Computed values

RuIrNi2Al4 (R-3m) by HSE -> density of states within about 0.4 eV of the Fermi energy 0.384 states/eV per atom
LiAlSe2 (Pna21) by HSE -> computed maximum gap around the Fermi energy 4.171 eV, computed HOMO-LUMO gap 4.171 eV; vs experimental value: band gap = 3.6 eV (powder, optical band gap)
LaAuO (R-3m), (11-20) slab, 6.1 Å thick by HSE -> computed min. direct gap 1.521 eV
Rb<sub>2</sub>SrSn<sub>2</sub>Se<sub>4</sub> (C2/m), (010) slab, 8.4 Å thick by DFT-LDA (remark: doubtful: it includes the strain energy of another functional's geometry) -> surface formation energy 0.40 J m-2
Ca2LaInSe3S (Pm) by r²SCAN -> average volume per atom 27.8 Å³ per atom
KCuFCl<sub>2</sub> (I4/mcm) by DFT-LDA -> density of states within about 0.4 eV of the Fermi energy 0.237 states/eV per atom
SrTa2V2O11 (Cm), Zr substituting for V (site 2 of 2), 1 in 4 by r2SCAN+D3(BJ)-ATM (remark: doubtful: the cell isn't fully relaxed) -> net spin magnetic moment per cell 1 Bohr magnetons, maximum local spin moment 0.766 Bohr magnetons
Y<sub>2</sub>ScTe<sub>2</sub> (P4/mbm), (101) slab, 12.4 Å thick by r²SCAN -> mean nearest-neighbor separation 3.015 Å, vertical distance between the film's topmost and bottommost nuclei 12.29 Å, shortest nearest-neighbor distance 2.908 Å
monoclinic yttrium niobate, Nb-site Au (AuNb), substitution level 1/8 by SCAN0 -> computed maximum gap around the Fermi energy 4.149 eV, computed HOMO-LUMO gap 4.149 eV; vs experimental value: undoped YNbO4 (monoclinic fergusonite, C2/c): band gap = 4.55 eV (powder, UV-vis diffuse reflectance)
Hf6N2O (P-31m) by r2SCAN+D3(BJ)-ATM+SOC -> density of states within about 0.4 eV of the Fermi energy 0.591 states/eV per atom
Ta3NbMn2 (P4/mmm) by GGA-PBEsol -> stiffness matrix element C33 325.4 GPa, stiffness matrix element C44 81.69 GPa, Poisson's ratio ν<sub>H</sub> in the Hill approximation 0.339, longitudinal wave velocity of the polycrystalline aggregate 5.009 km/s, v<sub>t</sub> (polycrystal) 2.471 km/s, Debye temperature from elastic wave velocities 333.9 K
NpCuPO (P4/nmm), (100) slab, 7.4 Å thick by SevenNet-0 (machine-learned potential) -> surface formation energy 1.08 J m-2